Calculated properties

Q: What does rVV10 give for V$_2$BC (Amm2, No. 38)?
A: The cell volume per atom is 8.8 Å^3/atom.

Task: estimate the hybrid DFT (HSE06) result for CuNiGe$_3$O$_8$ (Cm, No. 8) (-0.75% biaxial strain parallel to (100)).
Answer: lowest zone-center optical phonon frequency (negative if imaginary) 158.6 cm⁻¹

Task: estimate the PET-OMat-S (machine-learned potential) result for Ga$_4$Pb intermetallic (I4/m, No. 87) (at the lattice parameters of Al$_4$Pb) (remark: without LO-TO splitting).
Answer: highest optical phonon frequency at Γ 151 cm⁻¹

Task: estimate the r²SCAN+D3(BJ) result for 2H-WS$_2$ (uniaxial strain ∥ [1-100]: -4.5%).
Answer: theoretical band gap 1.19 eV
In experiments on unstrained WS2 (2H, P63/mmc), the band gap is 1.3 eV (indirect).

Q: What does rVV10 give for VInSbF$_6$ (P3, No. 143) (+2% biaxial strain parallel to (0001))?
A: The highest spin moment of any atom is 2.286 μB, the strain energy per atom is 3.031 meV/atom and the mean in-plane stress σ$_∥$ (positive = tensile) is 1.480 GPa.

Q: What does DFT (r2SCAN) give for CrRh$_5$ intermetallic (Cmmm, No. 65)?
A: The magnetic moment per atom is 0.13 μB per atom.

Q: What does DFT (r2SCAN) give for WP$_2$ (tungsten phosphide) (C2/m, No. 12) (uniaxially strained by +3% along [100], zero transverse strain)?
A: The mean nearest-neighbour (NN) spacing is 2.416 angstrom, the minimum distance from P to its nearest neighbors is 2.230 angstrom and the longest P–neighbour distance in the first coordination sphere is 2.789 angstrom.

Task: estimate the SG4 result for NiAs-type BaO (uniaxial strain ∥ [1-100]: +2.4%) (remark: without LO-TO splitting).
Answer: highest optical phonon frequency at Γ 422 cm⁻¹
In experiments on unstrained BaO (Fm-3m), the highest zone-centre phonon is 146 cm⁻¹ (infrared TO mode).

Task: estimate the PET-OMAD-S (machine-learned potential) result for In$_2$Al$_2$AsBi$_3$ (P-4m2, No. 115).
Answer: E$_{form}$ 0.01 eV atom⁻¹

Q: What does r²SCAN+D3(BJ) give for ordered ZrTe$_{0.75}$Se$_{1.25}$ (Cm, No. 8)?
A: The mean Te–neighbor distance (3 nearest neighbors) is 2.897 angstrom and the mean Se–neighbor distance (3 nearest neighbors) is 2.694 angstrom.

Task: estimate the MS0 result for LiNbO2 (P63/mmc) (-2% uniaxial strain along [11-20]).
Answer: cell volume per atom 9.3 Å^3/atom
Experimentally, unstrained LiNbO2 (P63/mmc) has a volume of 9.66 Å³/atom (diffraction).

Q: What does DFT (r2SCAN) give for AgRh$_4$Ti$_5$ intermetallic (P4/mmm, No. 123)?
A: The lowest zone-center optical phonon frequency (negative if imaginary) is 41.08 cm⁻¹.